Calculated properties

At the SCAN level, TiHf2NbO8 [Pmmm] (-1.2% biaxial strain in the (100) plane) shows a highest spin moment of any atom of 0.414 μB.
According to PET-OMat-S (machine-learned potential), Co2ZrV2 [I4/mmm] has a wavenumber of the lowest-lying optical phonon at the Brillouin zone centre (negative if imaginary) of 118.3 cm-1.
According to HSE06@PBE, ordered PtS1.25Se0.75 [Cm] has a calculated band-gap energy of 1.43 eV.
According to MACE-MPA-0 (machine-learned potential), In2GaAlO6 [Cm] (+1.5% uniaxial strain along [010]) has a mean atomic volume of 12.4 Å3/atom.
According to DFT (r2SCAN), Ti3VSi8 [Amm2] has a mean atomic volume of 13.8 Å3/atom.
According to DFT (PBE), HfZrSi2O8 [P-4m2] has a theoretical density of 5.997 g/cm^3, an average nearest-neighbor distance of 1.881 Å, a unit-cell parameter a of 3.329 Å, a lattice parameter c of 11.34 Å and an average of the 4 shortest interatomic distances from the Si site of 1.814 Å.
At the hybrid DFT (HSE06) level, 6H-SiC shows a calculated minimum direct energy gap of 4.153 eV. Measurements on SiC (cubic, F-43m) find a smallest direct gap of 6.0 eV (300 K).
At the CHGNet 0.3.0 (machine-learned potential) level, matlockite (PbFCl) [P4/nmm] shows a mean atomic volume of 21.0 Å3/atom. As measured, it has a volume of 20.31 Å³/atom (diffraction).
According to DFT (PBEsol), Al2B2N3As [Amm2] has a heat of formation of -0.38 eV atom⁻¹.
According to DFT (r2SCAN), hcp Ir [P63/mmc] has a DOS within ~0.2 eV of E_F of 1.141 states/eV per atom, a mean Fermi velocity ⟨v_F⟩ of 5.786 10⁵ m/s, a G_VRH of 155.6 GPa, a Hill Young's modulus E_H of 410.3 GPa, a single-crystal elastic constant C11 of 645.7 GPa and a single-crystal elastic constant C12 of 219.2 GPa. Experimentally, Ir (Fm-3m) has a Young's modulus of 528 GPa. Experimentally, Ir (fcc, Fm-3m) has a shear modulus of 210 GPa.
At the DFT (PBE) level, Pt3Bi2 [P-3m1] (remark: doubtful) shows an average nearest-neighbor distance of 2.776 Å and a unit-cell parameter a of 4.515 Å.
At the DFT (PBEsol) level, Zn2HfSiO6 [R3] (at 4 GPa) shows a conduction-band effective mass of 0.37 m₀.
At the DFT (PBEsol) level, YAl2N3 [P3m1] shows a calculated band-gap energy of 2.04 eV.
According to PBE+D3(BJ), Ag2MnSiO4 [P-3m1] has a DOS within ~0.2 eV of E_F of 0.202 states/eV per atom, a spin polarization near the Fermi level of -60.75 % and a highest spin moment of any atom of 2.555 μB.
According to PET-OMAD-S+D3(BJ) (machine-learned potential), In2SbAs [P-4m2] (P-4m2 order with 22% unlike pairs) has a mean atomic volume of 30.3 Å3/atom.
At the DFT (PBE) level, Li2PbGa [P4/mmm] (on the lattice of Li2PbSn) (remark: doubtful: the k-mesh, or the interpolation on it, may be too coarse) shows a DOS within ~0.2 eV of E_F of 0.330 states/eV per atom and a mean Fermi velocity ⟨v_F⟩ of 8.862 10⁵ m/s.
At the DFT (PBE) level, a sheet of MnBr2 (+1% biaxial strain in its plane) (remark: without LO-TO splitting) shows a highest Γ-point phonon frequency of 213 cm-1.
According to PET-OMat-S (machine-learned potential), AuCu2Sn [Amm2] has a heat of formation of -0.01 eV atom⁻¹.
According to DFT (r2SCAN), ordered W0.5Mo0.5O3 [Cmm2] has a unit-cell parameter a of 10.72 Å, a lattice parameter b of 10.74 Å, a lattice parameter c of 3.912 Å, a theoretical density of 5.540 g/cm^3, an average nearest-neighbor distance of 1.774 Å and a shortest Mo–X distance (X in the first shell) of 1.726 Å.
At the DFT (PBE) level, a sheet of WMoS3Se shows a heat of formation of -0.82 eV atom⁻¹.
According to PET-OMat-S (machine-learned potential), ordered In0.8Al0.2Sb [R3m] has a G_VRH of 17.72 GPa, a Hill Young's modulus E_H of 46.49 GPa, a single-crystal elastic constant C11 of 69.05 GPa, a single-crystal elastic constant C12 of 30.38 GPa, a single-crystal elastic constant C13 of 23.88 GPa and a single-crystal elastic constant C33 of 76.62 GPa.
At the r2SCAN+rVV10 level, SnPtS2Se2 [Pm] shows a calculated band-gap energy of 0.40 eV.
At the MACE-MPA-0 (machine-learned potential) level, Sn2Ge5C [P3m1] shows a wavenumber of the lowest-lying optical phonon at the Brillouin zone centre (negative if imaginary) of 44.26 cm-1.
According to DFT (LDA), NaBiF6 [Fm-3m] (on the lattice of NaSbF6) (remark: doubtful) has a reciprocal of the direction-averaged inverse hole effective mass of 3.505 m₀.